| Compound | Symmetry | System | Theory | Computed E_gap [eV] | experiment |
|---|---|---|---|---|---|
| CuS2O7 | P-1 | - | DFT-HSE06 | 4.0 | - |
| WRu8 | I4/mmm | applied [001]–[110] shear of +3% | HSE12s | 0.0 | - |
| rock-salt RbF | - | uniaxial strain ε = +2% along [001] | HSE06@PBE | 7.7 | unstrained RbF (Fm-3m): band gap 10.4 eV |
| CdGeTeO6 | P312 | - | MN15 | 5.7 | - |
| KAgCl3 | R-3c | +0.8% equibiaxial strain in (0001) | DFT-PBEsol | 0.0 | - |
| Re2CrMn3 | R-3m | - | DFT-HSE06 | 0.0 | - |
| CBr2Se4 | Pna21 | at 1 gigapascals | HSE06+D3(BJ) | 2.1 | - |
| Ta2Cr3Fe | R-3m | - | DFT-PBEsol | 0.0 | - |
| SnHg2Zn3S6 | C2 | - | DFT-HSE06 | 0.0 | - |
| MgCd6Te7 | R3m | at the lattice parameters of MgZn6Te7 | LMBJ | 2.3 | - |
| ordered In0.5Al0.5P | P-4m2 | - | HSE06@PBE | 2.3 | In0.5Al0.5P (alloy, F-43m): smallest direct gap 2.69 eV (film, 5 K) |
| HgHfN2 | P3m1 | - | vdW-DF-C09 | 0.4 | - |
| CdSnSeTe | P3m1 | - | r2SCAN+rVV10 | 0.0 | - |
| CdTiN2 | I-42d | on the lattice of ZnTiN2 | DFT-HSE06 | 2.6 | - |
| YIn2AlN4 | I4/mmm | - | CAM-B3LYP | 3.9 | - |
| VSTe | P2/m | - | PBEsol+DMFT | 0.0 | - |